Task: estimate the rev-vdW-DF2 result for NiAs-type SnCu (P63/mmc) ((0001) plane strained biaxially by +2%).
Answer: volume 19.5 Å³/atom
As measured, unstrained SnCu (P63/mmc) has a volume of 19.33 Å³/atom (diffraction).